Computed values

cadmium metaphosphate (CdP2O6) (C2/c, #15) was studied in a hybrid's calculation of manganese's light (HSE06 ΔSCF on r²SCAN+U's structure, scaled to measurement), where its Mn²⁺ emission energy equals 2.25 eV.
Ba1 Cd1 F6 Zn1 (Cmc2_1, #36) (ion: Mn2+, site: Cd) was studied in a hybrid's calculation of manganese's light (HSE06 ΔSCF on r²SCAN+U's structure, scaled to measurement), where its Mn²⁺ emission energy equals 2.24 eV.
CaZnP2O7 (P21) was studied in a hybrid's calculation of manganese's light (HSE06 ΔSCF on r²SCAN+U's structure, scaled to measurement), where its Mn²⁺ emission energy equals 1.98 eV.
Cd2 O6 P1 Sb1 (Cmc2_1, #36) (ion: Mn2+) was studied in a hybrid's calculation of manganese's light (HSE06 ΔSCF on r²SCAN+U's structure, scaled to measurement), where its Mn²⁺ emission energy equals 1.77 eV.
Cd1 O7 P2 Sr1 (P2_1/c, #14) was studied in a hybrid's calculation of manganese's light (HSE06 ΔSCF on r²SCAN+U's structure, scaled to measurement), where its Mn²⁺ emission energy equals 1.95 eV.